First-principles data

- ScBa2NbO6 [P4/mmm], +0.8% biaxial strain in the (001) plane: r2SCAN energy relative to the unstrained cell 1.684 meV/atom, mean in-plane stress, positive in tension 2.685 GPa
- SnMgO₂, two-dimensional (2D) nanosheet, under an in-plane biaxial strain of +2%: PBE hole mass (harmonic mean over directions) 1.455 m_e, energy relative to the unstrained cell 2.489 meV/atom, mean in-plane stress, positive in tension 1.670 N/m
- TaSnSe₄, two-dimensional (2D) nanosheet, under an in-plane biaxial strain of +4.8%: PBEsol work function 5.38 eV
- orthorhombic SnSi₂O₆ [C222]: r2SCAN calculated smallest direct gap 4.004 eV
- trigonal ZrNb₄VN₆ [P3m1]: PBEsol formation energy -1.32 eV per atom
- chalcopyrite zinc silicon arsenide [I4̄2d], -3% biaxial strain parallel to (001), zero out-of-plane strain: PBEsol energy relative to the unstrained cell 22.44 meV/atom, mean in-plane stress, positive in tension -5.893 GPa
- orthorhombic indium monosulfide [Pnnm], initial space group P21/c: PBE (remark: doubtful: it includes the strain energy of another functional's geometry) energy relative to the Pnnm structure 0.04 meV/atom
- hexagonal Pd₆Ge₂Si [P6̄2m], (0001) in-plane biaxial strain of +1.2%: PBE (remark: doubtful) energy relative to the unstrained cell 2.262 meV/atom
- cubic ordered AlP₀.₅As₀.₅ [F4̄3m]: MACE-MPA-0 (machine-learned potential) volume 21.9 Å³ per atom
- trigonal Pt₂Ni₃Ge₂Si₃ [P3m1]: PET-OMat-S (machine-learned potential) elastic constant C44 24.93 GPa, Poisson's ratio (Hill average) 0.445, longitudinal speed of sound in a polycrystal 3.909 km/s, transverse speed of sound in a polycrystal 1.236 km/s, elastic Debye temperature 168.0 K
- triclinic ordered Si₂.₂₅Ge₀.₇₅N₄ [P1], (100) in-plane biaxial strain of -1%: PBE lowest optical phonon at the zone centre (negative if imaginary) 150.2 cm⁻¹, mean electronic relative permittivity 4.490, long-wavelength refractive index (mean over directions) 2.119
- monoclinic InSc₃O₆ [Cm]: PBEsol formation energy -3.08 eV per atom
- 15R-zinc sulfide, starting from R3m structure 2: r²SCAN+rVV10 calculated band gap 2.69 eV; vs experimental value: ZnS (phase not stated): band gap = 3.6 eV (bulk)
- Au3CuSn4 [C2/m]: LDA density of states within about 0.2 eV of the Fermi level 0.316 states/eV per atom
- monoclinic Sc₅InN₆ [P2/m], +1% strain applied along the [010] axis: MACE-MPA-0 (machine-learned potential) energy relative to the unstrained cell 1.297 meV/atom, uniaxial stress, positive in tension 3.528 GPa
- monoclinic Co₃Ni [P2/m]: EAM (force field) bulk modulus 215 GPa
- monoclinic Ga₂Al₂GeO₈ [C2/m], +0.5% strain applied along the [010] axis: PBEsol longest distance from Ge to its first shell of neighbours 1.949 Å, mean transverse strain -0.147 %
- tetragonal Na₅PF₂ [P4/mmm]: r²SCAN+D3(BJ) (remark: doubtful: the gap is so narrow that the bands may be crossed or inverted) calculated smallest direct gap 0.208 eV
- orthorhombic CaMgHfGe₂ [Cmmm]: PBEsol lowest optical phonon at the zone centre (negative if imaginary) 82.93 cm⁻¹
- tetragonal KSbO₂S [P4mm]: LDA calculated band gap 0.00 eV
- monoclinic TaTi₂VO₈ [Cm]: PBEsol formation energy -2.91 eV per atom
- tetragonal GeSb₂Se₄ [I4̄m2]: LDA (remark: doubtful: it includes the strain energy of another functional's geometry) formation energy -0.16 eV per atom
- CsCl-type TiOs: PBE volume 14.8 Å³ per atom; vs experimental value: volume = 14.61 Å³/atom (diffraction)
- Ba2SnTiO6 [P4mm]: SevenNet-l3i5+D3(BJ) (machine-learned potential) formation energy -2.76 eV per atom